Calculated properties

Calculations on Ga6Al2Hf [P6/mmm] with WC (remark: doubtful: the k-mesh, or the interpolation on it, may be too coarse) yield a mean density of states in a window of roughly ±0.2 eV centred on EF of 0.433 states/eV per atom.
In experiments on InAg2Gd (Fm-3m), a = 6.965 Å (diffraction). With PBEsol, we obtain for L21 InAg2Gd a lattice parameter a of 6.922 Å, a D_calc of 9.767 g/cm^3 and a mean nearest-neighbour (NN) spacing of 2.998 Å.
Calculations on Ni3Cu3C2 [R32] with PBEsol yield a mean density of states in a window of roughly ±0.2 eV centred on EF of 0.416 states/eV per atom.
Calculations on ordered Sn0.2Ge0.8Te [C2/m] with SevenNet-l3i5 (machine-learned potential) yield a VRH shear modulus G of 30.64 GPa, a polycrystalline Young's modulus (Hill) of 75.65 GPa, a VRH Poisson's ratio of 0.234, an aggregate compressional wave velocity VP of 3.793 km s⁻¹, a transverse elastic wave velocity in the polycrystal of 2.234 km s⁻¹ and a Debye temperature from elastic wave velocities of 241.8 K.